First-principles data

crystal, space group, system, theory, volume [Å3/atom], expt.
monoclinic Se6S, "C2, monoclinic", -, DFT-r2SCAN, 29.0, -
orthorhombic Mg2SnS4, "Cmmm, orthorhombic", -, r2SCAN+rVV10, 20.1, -
orthorhombic Sc3Ru2Si3, "Cmcm, orthorhombic", -, DFT-r2SCAN, 16.8, -
rhombohedral Sc6Zr3Ti7N16, "R-3m, rhombohedral", ISPIN = 1, DFT-r2SCAN, 10.6, -
rhombohedral ScHf3P2S4, "R-3m, rhombohedral", -, r2SCAN+rVV10, 20.6, -
cubic Rb2LiLaH6, "Fm-3m, cubic", -, DFT-HSE06, 18.5, -
tetragonal lanthanum tantalate, "I4_1/a, tetragonal", -, DFT-r2SCAN, 14.1, LaTaO4 (Cmc21): volume 13.70 Å³/atom (diffraction)
double perovskite Sr2CaIrO6, -, -, DFT-r2SCAN, 13.8, -
orthorhombic MnFe2Al3, "Pmmm, orthorhombic", -, DFT-r2SCAN, 13.2, -
monoclinic Cd7Zn2(OH)Se2S6Cl, "P2_1/m, monoclinic", -, HSE06+D3, 22.4, -
SrCaZr2O6, R-3, -, DFT-r2SCAN, 14.3, -
inverse Heusler Fe2CoGa, -, -, DFT-r2SCAN, 11.8, Fe2CoGa (Fm-3m): volume 11.99 Å³/atom (diffraction)
monoclinic Rb2HfO2(O2), "C2/c, monoclinic", -, PBE0, 18.2, -
tetragonal CdIn2SiP4, "I-42m, tetragonal", -, DFT-HSE06, 23.4, -
hexagonal NbSi2N4, "P6_3/mmc, hexagonal", -, DFT-r2SCAN, 10.8, -
Co2PdTa4Se12, C2/m, -, r2SCAN+rVV10, 21.4, -
BiSiAsO5, Cc, -, DFT-r2SCAN, 14.0, -
trigonal PtGe2Te2I2Cl2, "P-3m1, trigonal", -, rev-vdW-DF2, 29.3, -
rhombohedral Sr4Co3TeO12, "R-3, rhombohedral", -, r2SCAN+U, 11.8, -
triclinic CuAl5Te4S4, "P1, triclinic", -, r2SCAN+rVV10, 25.1, -
rhombohedral Cd2In2Se5, "R3m, rhombohedral", -, r2SCAN+rVV10, 27.6, -
orthorhombic copper germanium sulfide, "Cmc2_1, orthorhombic", -, DFT-HSE06, 18.7, -
Ti3V3Ni16Si7, Fmm2, -, DFT-r2SCAN, 11.6, -
Heusler ScPt2Al, -, -, DFT-r2SCAN, 16.0, -